According to HSE06, a sheet of ScAlCl₆ (both in-plane lattice constants changed by +0.75%) has a calculated minimum direct band gap of 5.369 eV.
According to LDA, Sb₄S₃ (R3̄m, rhombohedral) (remark: doubtful: it includes the strain energy of another functional's geometry) has a formation energy from the elements of -0.30 eV atom⁻¹.
At the r2SCAN level, full-Heusler ZrCo2Ga (Fm-3m) (-1% biaxial strain in the (001) plane) shows a calculated energy gap of 0.00 eV.
According to PET-OMAD-S (machine-learned potential), Bi2WO6 (C2/m) (-1% biaxial strain in the (100) plane) has a cell volume per atom of 13.6 Å³/atom. As measured, unstrained Bi2WO6 (C2/m) has a volume of 14.40 Å³/atom (diffraction).
According to r2SCAN-L, Pt₂Al (Pnma, orthorhombic) (under biaxial strain of +1.5% in the (100) plane) has a DOS near EF (about ±0.4 eV) of 0.366 states/eV per atom.
At the HSE06 level, Ba₂GeSe₄ (P2₁/m, monoclinic) (under biaxial strain of +1% in the (100) plane) shows a calculated energy gap of 2.49 eV.
At the evGW0@r2SCAN level, ordered MgS₀.₁₂₅Se₀.₈₇₅ (P3m1, trigonal) shows a calculated minimum direct band gap of 4.464 eV.
According to HSE06, Cu₂In₃Sn₂ (C2/m, monoclinic) has a DOS near EF (about ±0.2 eV) of 0.330 states/eV per atom.
According to OFR2, Ti₂ZrRuN₄ (P6̄m2, hexagonal) (under 9 GPa pressure) has a DOS near EF (about ±0.2 eV) of 0.682 states/eV per atom.
At the MACE-MPA-0 (machine-learned potential) level, Ca₂ScPd₄Ge₃ (P4̄m2, tetragonal) shows a bulk modulus B of 78 GPa.
According to PBEsol, CsTlAg₂Br₄ (I222, orthorhombic) has an isotropic aggregate VS of 0.786 km s⁻¹ and a θD^el of 81.32 K.
According to HSE06, ScRh₂NiB (P4/mmm, tetragonal) has a calculated energy gap of 0.00 eV.